Calculated properties

According to HSE06 hybrid DFT, Tl2TeBr6 (P4/mnc) has a cell parameter a of 7.576 Å and a c of 11.181 Å. In the lab, it shows a = 7.468, c = 10.682 Å (diffraction).
According to r²SCAN+rVV10, FeB-type YNi has a formation energy from the elements of -0.36 eV atom⁻¹.
According to HSE06, corrected for spin-orbit coupling, europium(III) tungstate (C2/c, No. 15) has a formation energy from the elements of -2.47 eV atom⁻¹.
According to r²SCAN+D3, C15 NbCo2 (Fd-3m, No. 227) has a net magnetic moment μ of 1.10 μB/atom.
At the BEEF-vdW level, LiEuPSe4 (Ama2, No. 40) shows a formation energy from the elements of -0.91 eV atom⁻¹.
According to DFT (PBE), PbFeO(BO3) (Pnma) has a volume of 13.1 A^3/atom. As measured, PbFeO(BO3) (Pnma) has a volume of 12.39 Å³/atom (293 K, diffraction).
According to BLYP, filled skutterudite LaFe4Sb12 has a net magnetic moment μ of 0.06 μB/atom.
According to PBE0, olivine cobalt(II) orthosilicate has a computed E_g of 4.85 eV.